With r2SCAN+rVV10, we obtain for SCl (space group Aea2) a computed bandgap of 2.81 eV.

Experiment gives Ga3P2Sb (alloy, F-43m) a band gap of 1.65 eV (film). With DFT (PBEsol), we obtain for Ga$_3$P$_2$Sb (space group I-4m2) (fixed Ga$_3$As$_2$Sb cell) (remark: doubtful: the gap is so narrow that the bands may be crossed or inverted) a computed bandgap of 0.08 eV.